## BaCuTeF [P4/nmm]
DFT-HSE06 results
theoretical minimum direct energy gap: 1.89 eV
measured: band gap 2.3 eV

## P4O7Se [P-1]
HSE06+D3 results
theoretical minimum direct energy gap: 4.76 eV
theoretical density: 2.81 g/cm^3
decomposition energy ΔE_d (compound minus competing phases): 90 meV atom⁻¹

## Cr2SiO4 [No. 70]
DFT-HSE06 results
theoretical minimum direct energy gap: 3.98 eV
theoretical density: 4.18 g/cm^3
decomposition energy ΔE_d (compound minus competing phases): 49 meV atom⁻¹

## strontianite (SrCO3) [No. 62]
DFT-HSE06 results
theoretical minimum direct energy gap: 6.46 eV

## K2Pb3MnO8 [No. 160]
DFT-HSE06 results
theoretical minimum direct energy gap: 1.31 eV
theoretical density: 5.91 g/cm^3
decomposition energy ΔE_d (compound minus competing phases): 95 meV atom⁻¹

## Bi2SnSe4 [No. 166]
r²SCANh results
theoretical minimum direct energy gap: 1.09 eV
theoretical density: 6.89 g/cm^3
decomposition energy ΔE_d (compound minus competing phases): 16 meV atom⁻¹

## MgCdO2 [I41/amd]
DFT-HSE06 results
theoretical minimum direct energy gap: 3.49 eV
theoretical fundamental gap including spin–orbit effects: 2.03 eV

## SrCuSeF [P4/nmm]
DFT-HSE06 results
theoretical minimum direct energy gap: 2.49 eV
theoretical fundamental gap including spin–orbit effects: 2.41 eV
measured: SrCuSeF (P4/nmm): band gap 2.8 eV (film, UV-vis-NIR optical transmission), optical gap 2.8 eV (at an unstated temperature, by optical transmission, on a film)

## Cu2MgSnTe4 [No. 121]
DFT-HSE06 results
theoretical minimum direct energy gap: 0.91 eV
theoretical fundamental gap including spin–orbit effects: 0.69 eV

## kaolinite Al2Si2O5(OH)4
DFT-HSE06 results
theoretical minimum direct energy gap: 7.17 eV

## Ba2CeMnO5 [No. 62]
DFT-HSE06 results
theoretical minimum direct energy gap: 2.93 eV
theoretical density: 5.93 g/cm^3
decomposition energy ΔE_d (compound minus competing phases): 13 meV atom⁻¹

## tetragonal AgInSe2
DFT-r2SCAN results
theoretical minimum direct energy gap: 0.39 eV
measured: band gap 1.24 eV (chalcopyrite)

## Ag2BeSiSe4 [No. 82]
DFT-HSE06 results
theoretical minimum direct energy gap: 2.44 eV
theoretical fundamental gap including spin–orbit effects: 2.39 eV

## K2MgSiSe4 [No. 121]
HSEsol results
theoretical minimum direct energy gap: 3.70 eV
theoretical fundamental gap including spin–orbit effects: 3.69 eV
theoretical density: 3.59 g/cm^3
decomposition energy ΔE_d (compound minus competing phases): 6 meV atom⁻¹

## RhPSe [No. 61]
DFT-r2SCAN results
theoretical minimum direct energy gap: 1.37 eV

## CuMn2Ti3(PO4)6 [No. 1]
DFT-HSE06 results
theoretical minimum direct energy gap: 3.58 eV
theoretical density: 3.33 g/cm^3
decomposition energy ΔE_d (compound minus competing phases): 27 meV atom⁻¹

## Mg4O3(OH)2 [P-3m1]
DFT-HSE06 results
theoretical minimum direct energy gap: 6.23 eV

## BaAlSi5O2N7 [No. 1]
DFT-HSE06 results
theoretical minimum direct energy gap: 5.73 eV

## RbLiPbO3 [No. 63]
r²SCAN+rVV10 results
theoretical minimum direct energy gap: 1.67 eV

## Ga2Al4O8(O2) [No. 58]
DFT-HSE06 results
theoretical minimum direct energy gap: 5.72 eV

## CuVSb2S6 [No. 1]
DFT-HSE06 results
theoretical minimum direct energy gap: 1.01 eV

## RbHo2Cu3S5 [No. 63]
DFT-HSE06 results
remark: 4f levels left out
theoretical minimum direct energy gap: 2.51 eV

## CaY2Se4 [No. 10]
DFT-HSE06 results
theoretical minimum direct energy gap: 1.98 eV

## NaPtAlO4 [No. 74]
DFT-HSE06 results
theoretical minimum direct energy gap: 2.04 eV

## Ag2Zn(CO3)2 [No. 148]
DFT-HSE06 results
theoretical minimum direct energy gap: 3.58 eV

## Cs3SbH2 [Pnma]
DFT-HSE06 results
theoretical minimum direct energy gap: 2.14 eV

## Na2Mn3O7 [No. 2]
DFT-HSE06 results
theoretical minimum direct energy gap: 3.50 eV

## Sr2PtB10 [No. 55]
HSEsol results
theoretical minimum direct energy gap: 0.16 eV
theoretical fundamental gap including spin–orbit effects: 0.08 eV
theoretical density: 5.66 g/cm^3
decomposition energy ΔE_d (compound minus competing phases): 46 meV atom⁻¹

## RaSi7P10 [No. 1]
DFT-HSE06 results
theoretical minimum direct energy gap: 1.54 eV
theoretical fundamental gap including spin–orbit effects: 1.44 eV